Calculated properties

At the r2SCAN meta-GGA level, BaAg2O2 [P-3m1] shows a volume of 17.5 A^3/atom. According to DFT-LDA, CrN [I4/mmm] (+2.4% biaxial strain parallel to (001)) has a volume of 8.4 A^3/atom. Experiment gives unstrained CrN (Fm-3m) a volume of 8.92 Å³/atom (diffraction). According to DFT (PBEsol), rhombohedral BiAlO3 [R3c] (-2.25% biaxial strain in the (0001) plane) has a volume of 10.6 A^3/atom. According to BLYP, HTaO3 [R-3c] has a volume of 9.4 A^3/atom. According to PBEsol+D3(BJ), MgAg2In [Fm-3m] has a volume of 17.4 A^3/atom. According to PET-OMAD-S (machine-learned potential), V2SeS [Pmmn] (+0.8% biaxial strain parallel to (010)) has a volume of 14.2 A^3/atom. According to DFT (PBE), Ag2Cu2Al [Immm] (-1.2% biaxial strain parallel to (100)) has a volume of 14.8 A^3/atom. At the SevenNet-l3i5 (machine-learned potential) level, SnS2 [I-42d] (remark: doubtful: it relaxed to a cell whose proportions differ from the given one's by over 8%) shows a volume of 31.4 A^3/atom. According to DFT (PBEsol), SiSn [P6_3mc] has a volume of 26.9 A^3/atom. At the MS2 level, CaMg2Sb2 [P-3m1] (-1.5% biaxial strain parallel to (0001)) shows a volume of 27.8 A^3/atom. Measurements on unstrained CaMg2Sb2 (P-3m1) find a volume of 28.51 Å³/atom (diffraction). At the DFT (PBEsol) level, ZrHfCN [Cm] shows a volume of 12.1 A^3/atom. According to DFT-LDA, WSnSe4 [P-6m2] (-1.2% biaxial strain parallel to (0001)) has a volume of 21.5 A^3/atom. At the DFT (PBEsol) level, KFeCl4 [P21/c] (spins ferromagnetic) shows a volume of 28.8 A^3/atom. Experimentally, KFeCl4 (P21) has a volume of 29.37 Å³/atom (293 K, diffraction). At the DFT (PBEsol) level, PdAu4 [C2/m] shows a volume of 16.5 A^3/atom. At the DFT (PBE) level, MgZn2O3 [Cmc2_1] (Cmc21 ordered phase, 44% dissimilar pairs) shows a volume of 12.3 A^3/atom. At the DFT (PBEsol) level, TlLaTa2O7 [P4/mmm] shows a volume of 15.1 A^3/atom.